{"compound": "ordered Mg0.75Zn0.25Se", "space_group": "P-43m", "method": "AM05", "bulk modulus [GPa]": 51}
{"compound": "IrNiSi4", "space_group": "R-3m", "method": "PET-OMat-S (machine-learned potential)", "bulk modulus [GPa]": 157}
{"compound": "Ag3Ni", "space_group": "Pm-3m", "method": "EAM (force field)", "bulk modulus [GPa]": 118}
{"compound": "NSc", "space_group": "P63mc", "system": "lattice fixed to that of InN", "method": "r²SCAN", "bulk modulus [GPa]": 106, "observed": "NSc (Fm-3m): bulk modulus 221 GPa (powder, synchrotron XRD in a diamond anvil cell to 53.9 GPa)"}
{"compound": "MgO2Pb", "space_group": "P4/nmm", "method": "GGA-PBE", "bulk modulus [GPa]": 38}
{"compound": "CNTiV", "space_group": "P4/mmm", "method": "GFN1-xTB (tight binding)", "bulk modulus [GPa]": 236}
{"compound": "BIn2Sb3", "space_group": "I-4m2", "method": "PET-OMat-S (machine-learned potential)", "bulk modulus [GPa]": 49}
{"compound": "tetragonal SeTl", "method": "PET-OMat-S (machine-learned potential)", "bulk modulus [GPa]": 20, "observed": "bulk modulus 26.8 GPa (SeTl type (SeTl I), polycrystal, 298 K, high-pressure X-ray diffraction)"}
{"compound": "BiSb3Se3Te3", "space_group": "R3m", "method": "PET-MAD-S 1.6+D3(BJ) (machine-learned potential)", "bulk modulus [GPa]": 32}
{"compound": "L12 Ag3Au", "system": "lattice fixed to that of MgAg3", "method": "GGA-PBE", "bulk modulus [GPa]": 95}
{"compound": "ordered Hf0.8Ti0.2N", "space_group": "I4/mmm", "method": "PET-MAD-S 1.6 (machine-learned potential)", "bulk modulus [GPa]": 230}
{"compound": "GaSb", "space_group": "P4/mmm", "method": "GGA-PBE", "bulk modulus [GPa]": 46, "observed": "GaSb (beta-Sn type): bulk modulus 58.8 GPa (high-pressure phase, extrapolated to zero pressure, EDXD)"}